formula	symmetry	case	method	remark	result	measured
YScAlN3	Imm2	-	DFT-r2SCAN	-	calculated band gap 0.96 eV	-
TaWS3Se	-	two-dimensional structure, +2% in-plane uniaxial strain perpendicular to the shortest lattice vector, other dimensions fixed	RPBE	doubtful	work function φ 5.50 eV	-
Ag2Nb2O3Se3	R3	under 16 GPa	SevenNet-l3i5 (machine-learned potential)	-	mean atomic volume 15.8 Å³ per atom	-
15R-ZnS	R3m	at 12 GPa	DFT-PBEsol	-	calculated minimum direct band gap 2.632 eV	ZnS (zincblende, F-43m) at ambient pressure: band gap = 3.68 eV (300 K)
6H-SiC	P6_3mc	P63mc before relaxation	DFT-HSE06	-	calculated minimum direct band gap 4.147 eV	SiC (cubic, F-43m): smallest direct gap = 6.0 eV (300 K)
LiOH	P4/nmm	-0.8% axial strain in the [110] direction	r²SCAN+D3(BJ)	-	mean atomic volume 8.3 Å³ per atom	unstrained LiOH (P4/nmm): volume = 9.08 Å³/atom (diffraction)
villiaumite (NaF)	-	ε_biax = +1.5% in the (111) plane	DFT (LDA)	-	energy difference ΔE with respect to the unstrained lattice 1.474 meV/atom; average in-plane normal stress (+ tensile, − compressive) 1.371 GPa	-
hcp Cu	-	-	DFT-PBEsol	-	DOS within ~0.2 eV of E_F 0.340 states/eV per atom; Fermi-surface average of v_F 9.408 10⁵ m/s	-